DFT results

Rb3K5Be8O12 (space group R3)
functional: r2SCAN+rVV10
compression modulus: 62 GPa

NdC4SeBr (space group Pm)
functional: r2SCAN+rVV10
compression modulus: 59 GPa

ZrOs2Zn (space group Fm-3m)
functional: DFT (r2SCAN)
compression modulus: 216 GPa

As2CuMnSr (space group I-4m2)
functional: DFT (r2SCAN)
compression modulus: 60 GPa

L12 HfPt3 (space group Pm-3m)
functional: DFT (r2SCAN)
compression modulus: 252 GPa

Br3InTl2 (space group Cmcm)
functional: r2SCAN+rVV10
compression modulus: 21 GPa

B2TaV2 (space group P4/mbm)
functional: DFT (r2SCAN)
compression modulus: 270 GPa

Ag2ZnZr (space group Fm-3m)
functional: DFT (PBE)
compression modulus: 108 GPa

Sn2Mo3O8 (space group P3m1)
functional: r2SCAN+rVV10
compression modulus: 47 GPa

antifluorite sodium oxide
functional: DFT (PBE)
compression modulus: 45 GPa
measured: bulk modulus 55.6 GPa (synchrotron powder X-ray diffraction in a diamond anvil cell)

thallium chloride (TlCl) (space group Pnma)
functional: r2SCAN+rVV10
compression modulus: 23 GPa
measured: TlCl (cubic, Pm-3m): bulk modulus 23.6 GPa (single crystal, 293 K, from single-crystal elastic constants)

HfScSi2 (space group Amm2)
functional: DFT (r2SCAN)
compression modulus: 132 GPa

Ag3BiS3 (space group R3c)
functional: DFT (r2SCAN)
compression modulus: 32 GPa

BrCu2GaS2 (space group I-4m2)
functional: r2SCAN+rVV10
compression modulus: 74 GPa

CuKSe (space group P63/mmc)
functional: r2SCAN+rVV10
compression modulus: 43 GPa

NiS4Zn3 (space group Pm-3m)
functional: DFT (r2SCAN)
compression modulus: 101 GPa

nickel disulfide (NiS2) (space group Pnnm)
functional: DFT (r2SCAN)
compression modulus: 94 GPa
measured: NiS2 (vaesite, Pa-3): bulk modulus 109 GPa (linear P-V fit to 4 GPa, static compression)

Mo2SSi (space group P-6m2)
functional: DFT (PBE)
compression modulus: 202 GPa

beta-manganese dioxide
functional: DFT (PBE)
compression modulus: 222 GPa
measured: bulk modulus 260 GPa (pyrolusite, isothermal)

A15 PtTa3
functional: DFT (PBE)
compression modulus: 225 GPa

Ba2Se3Tl2 (space group R-3m)
functional: r2SCAN+rVV10
compression modulus: 31 GPa

AgGdIn (space group P-62m)
functional: DFT (r2SCAN)
compression modulus: 75 GPa

Al3NO3 (space group R-3m)
functional: DFT (r2SCAN)
compression modulus: 234 GPa

barium disilicate (BaSi2O5) (space group P-3)
functional: r2SCAN+rVV10
compression modulus: 42 GPa